Simulation summary

- ordered Zr₀.₂₅Ti₀.₇₅Si (Cm), +2% uniaxial deformation along [100], cell otherwise fixed: HSE06 mean density of states in a window of roughly ±0.2 eV centred on EF 0.245 states/eV per atom, strain energy 4.431 meV atom⁻¹, σ_uniaxial (tensile > 0) 4.584 GPa
- SnSe₂O₆ (P2₁/c): HSE06 calculated minimum direct band gap 5.255 eV
- SrAs₂Se₃S (P1): MS-PBEl ΔHf -0.66 eV/atom
- VS₂ (R3m), uniaxial [11̄00] strain of -3.6%: HSE06+D3(BJ) (remark: doubtful) calculated bandgap 0.30 eV
- ordered Cs₀.₅K₀.₅CdAs (P3̄m1): PET-OMat-S+D3(BJ) (machine-learned potential) Hill-averaged shear modulus GH 17.48 GPa, Hill-averaged Young's modulus 43.06 GPa, elastic constant C11 73.60 GPa, elastic constant C12 27.58 GPa, elastic constant C13 9.31 GPa, elastic constant C33 30.91 GPa
- Mg2SnGeS6 (R3): PBEsol (remark: doubtful) me* 0.16 m0
- Cs2Rb2AuI3 (Cmmm): PET-MAD-S 1.6+D3(BJ) (machine-learned potential) incompressibility 10 GPa
- As4Se3 (R-3m): r2SCAN+rVV10 (remark: doubtful: it includes the strain energy of another functional's geometry) ΔHf -0.06 eV/atom
- ordered Cu₂ZnSiSe₀.₅S₃.₅ (Pm): r2SCAN me* 0.24 m0
- Sc4Se3O4 (Amm2): r2SCAN average volume per atom 15.3 Å³/atom
- InSc₂LaN (P4/mmm): r2SCAN+D3(BJ)-ATM average volume per atom 20.9 Å³/atom
- Ag₂LiSO₄F (P4̄2m): HSE06 average volume per atom 13.2 Å³/atom
- IrMnTaTi (F4̄3m): MACE-MPA-0 (machine-learned potential) (remark: without LO-TO splitting) top zone-centre optical mode 249 cm-1
- GaZnLa₂ (Pmm2): PBEsol (remark: without LO-TO splitting) top zone-centre optical mode 155 cm-1
- rhombohedral BS: r2SCAN+rVV10 average volume per atom 13.7 Å³/atom
- ordered Hg₀.₂₅Zn₀.₇₅Se₀.₇₅Te₀.₂₅ (P3m1): r2SCAN average volume per atom 25.7 Å³/atom
- Ni2PdSn (Cmcm): MACE-MPA-0 (machine-learned potential) lowest optical-branch frequency at the BZ center (negative for an imaginary mode) 63.10 cm-1
- BiCa₂SbO₆ (R3̄): r2SCAN lowest optical-branch frequency at the BZ center (negative for an imaginary mode) 123.2 cm-1
- HfMnN₂ (P3m1): PBEsol mean density of states in a window of roughly ±0.2 eV centred on EF 0.754 states/eV per atom, ⟨vF⟩ 2.338 10⁵ m/s, Hill-averaged shear modulus GH 93.70 GPa, Hill-averaged Young's modulus 251.6 GPa, elastic constant C11 419.9 GPa, elastic constant C12 168.0 GPa
- Mo₂WS₅Se (P3m1): vdW-DF2 me* 0.73 m0
- CuTa₂ (I4/mmm), same cell size and shape as Ta₂Pt: revTPSS mean density of states in a window of roughly ±0.2 eV centred on EF 0.805 states/eV per atom, ⟨vF⟩ 4.486 10⁵ m/s
- ordered In₀.₅Al₀.₅P (R3m), biaxial ε∥ = +3%, (112̄0) plane: M11 calculated minimum direct band gap 6.420 eV; vs experiment: In0.5Al0.5P (alloy, F-43m): smallest direct gap = 2.69 eV (film, 5 K)
- TaZr₅ (P6̄2m), same cell size and shape as Ti₅Ta: PET-OMat-S (machine-learned potential) lowest optical-branch frequency at the BZ center (negative for an imaginary mode) -106.4 cm-1
- HfBaSb₂O₈ (P3̄m1): r2SCAN (remark: without LO-TO splitting) top zone-centre optical mode 935 cm-1